First-principles data

According to PET-OMAD-S (machine-learned potential), a nanosheet of MoS2 (molybdenum disulfide) (-2% uniaxial strain along a shortest lattice vector) (remark: without LO-TO splitting) has a highest optical phonon frequency at Γ of 465 1/cm.

According to rev-vdW-DF2, Mo1 S2 Se2 W1 (space group P-6m2) (-1.2% biaxial strain in the (0001) plane) has an a of 3.193 angstrom, a lattice parameter c of 12.82 angstrom, a volumetric mass density of 7.360 g/cm³, an average distance from each atom to its closest neighbor of 2.469 angstrom, a shortest center-to-vertex distance in the S coordination polyhedron of 2.422 angstrom and a maximum distance from S to its first-shell neighbors of 2.422 angstrom.

At the r²SCAN level, Ag3 Bi2 Cs3 (space group P-6m2) shows a heat of formation of 0.15 eV/atom.

According to rigid-ion Morse (force field), Mg1 O2 Zn1 (space group Cmmm) (started as Cmmm (form 1)) has a Hill shear modulus of 22.38 GPa and a Young's modulus E in the Hill approximation of 63.26 GPa.

At the r2SCAN+D3(BJ) level, SnGeO3 (space group C2/m) shows a V/N of 13.6 Å³ per atom.

According to HSE06, Cd1 Hg1 S2 (space group P3m1) has a calculated smallest valence-to-conduction band gap at the same k-point of 1.114 eV.

According to WC, W3MoS4Se4 (space group Pmm2) has a calculated smallest valence-to-conduction band gap at the same k-point of 0.864 eV.

At the MACE-MPA-0 (machine-learned potential) level, SiC (space group P-6m2) shows a Hill shear modulus of 116.0 GPa, a Young's modulus E in the Hill approximation of 273.4 GPa, a second-order elastic constant C11 of 348.5 GPa, a second-order elastic constant C12 of 116.3 GPa, a second-order elastic constant C13 of -17.29 GPa and a second-order elastic constant C33 of 417.9 GPa. Experimentally, SiC (phase not stated) has a shear modulus of 190 GPa (typical value) and a Young's modulus of 440 GPa (ceramic, highly dense).

At the HSE03 level, a nanosheet of GeTe (germanium telluride) (-0.5% biaxial strain in its plane) shows a calculated smallest valence-to-conduction band gap at the same k-point of 0.834 eV.

At the GGA-PBE level, C1 N3 Zr4 (space group Cmmm) (-2% uniaxial strain along [001]) shows a density of electronic states g(E) within roughly 0.2 eV on either side of the Fermi level of 0.280 states/eV per atom, an E(ε) − E(0) of 5.974 meV/atom and a longitudinal stress in uniaxial tension (+) or compression (−) of -7.715 GPa.

According to MACE-MPA-0 (machine-learned potential), Zr2CrN (space group P63/mmc) has a bulk modulus B of 73 GPa.

At the GGA-PBEsol level, Al2 Au3 Co3 (space group Fmmm) shows a heat of formation of -0.13 eV/atom.

According to MACE-MPA-0 (machine-learned potential), Nd1 O1 Sb1 Zn1 (space group P4/nmm) has a V/N of 21.1 Å³ per atom.

At the r²SCAN level, rutile titanium dioxide (+0.5% biaxial strain in the (001) plane) shows a mean electronic dielectric constant ε∞ of 6.976, a zero-frequency electronic refractive index (directional average) of 2.641 and a birefringence (ne − no) of 0.244. Experiment gives unstrained TiO2 (rutile, P42/mnm) an electronic permittivity of 7.37 (weighted mean over directions), a refractive index of 2.71 (pigment) and a size of the birefringence of 0.287 (mean value).

At the r²SCAN level, Fe (iron) (space group Fm-3m) (remark: doubtful) shows a density of electronic states g(E) within roughly 0.2 eV on either side of the Fermi level of 1.594 states/eV per atom and a ⟨vF⟩ of 3.787 10⁵ m/s.

According to GGA-PBEsol, Al2 Ga1 N3 (space group Cmc2_1) (-2.4% biaxial strain in the (001) plane) has a V/N of 10.4 Å³ per atom.

At the PET-OMat-S (machine-learned potential) level, argutite (germanium dioxide) (+2.25% shear strain between [110] and [001]) (remark: without LO-TO splitting) shows a highest optical phonon frequency at Γ of 782 1/cm. When unstrained GeO2 (rutile, P42/mnm) is measured, the highest zone-centre phonon is 870 cm⁻¹ (B2g Raman).

At the r²SCAN level, NbO2 (space group I41/amd) (-1.5% biaxial strain in the (001) plane) shows a V/N of 11.5 Å³ per atom. Experimentally, unstrained NbO2 (I41/a) has a volume of 11.72 Å³/atom (diffraction).

At the GGA-PBEsol level, SnGe3O8 (space group Immm) shows a V/N of 10.1 Å³ per atom.

At the GGA-PBE level, a nanosheet of S1 Se1 Zr1 shows a CBM depth below vacuum of 5.17 eV.

At the PBE+D3(BJ) level, α-bismuth monoiodide (+3.6% shear strain between [010] and [100]) shows a calculated energy gap of 0.52 eV. Experimentally, BiI (C2/m) has a band gap of 0.17 eV (roughly, a direct gap, at 80 K, by angle-resolved photoemission, on a single crystal).

According to GGA-PBEsol, Rb2PtCl4 (rubidium tetrachloroplatinate) (space group P4/mmm) (+3% uniaxial strain along [110]) has an E(ε) − E(0) of 1.731 meV/atom and a longitudinal stress in uniaxial tension (+) or compression (−) of 0.553 GPa.

At the PET-OMAD-S (machine-learned potential) level, Al1 Ga1 (space group R-3m) (remark: without LO-TO splitting) shows a highest optical phonon frequency at Γ of 248 1/cm.

According to r²SCAN, SrMg2PAs (space group P4mm) has a hole effective mass (harmonic mean over directions) of 0.643 m_0.

At the GGA-PBEsol level, Se4 Ta1 Ti1 (space group Cmmm) shows a volumetric mass density of 6.743 g/cm³, an average distance from each atom to its closest neighbor of 2.498 angstrom, an a of 8.734 angstrom, a b-axis length of 8.885 angstrom, a lattice parameter c of 3.457 angstrom and a mean Se-site bond distance (CN = 3) of 2.532 angstrom.

At the LDA level, Al1 Ga3 O6 (space group R3) (+3% biaxial strain in the (0001) plane, other dimensions held) shows a calculated energy gap of 2.19 eV. In the lab, Al0.5Ga1.5O3 (alloy, monoclinic beta, C2/m) shows a band gap of 5.15 eV (film, XPS energy loss onset).

According to EAM (force field), Co1 Fe5 Ni4 (space group C2/m) has a bulk modulus B of 139 GPa.

At the PBE+U level, Cr3 O10 Te2 (space group P-1) shows an a of 4.839 angstrom, a b-axis length of 6.406 angstrom and a lattice parameter c of 6.417 angstrom.

At the GGA-PBEsol level, Al1 Ga3 N4 (space group Pm) (at 10 GPa) shows a calculated energy gap of 2.71 eV. In the lab, Al0.25Ga0.75N (alloy) shows an optical gap of 4.2 eV (film, nanostructure, 10 K, approximate absorption edge, waveguide layer in GaN quantum dot heterostructure, photoluminescence excitation).

According to PBE+U, Ba1 Fe2 O8 V2 (space group P1) has a V/N of 13.7 Å³ per atom.

At the GGA-PBEsol level, In1 N2 Sc1 (space group R-3m) (remark: without LO-TO splitting) shows a highest optical phonon frequency at Γ of 580 1/cm.

At the GGA-PBEsol level, Ba2 Hf1 O6 Pb1 (space group I4/m) shows a V/N of 14.9 Å³ per atom.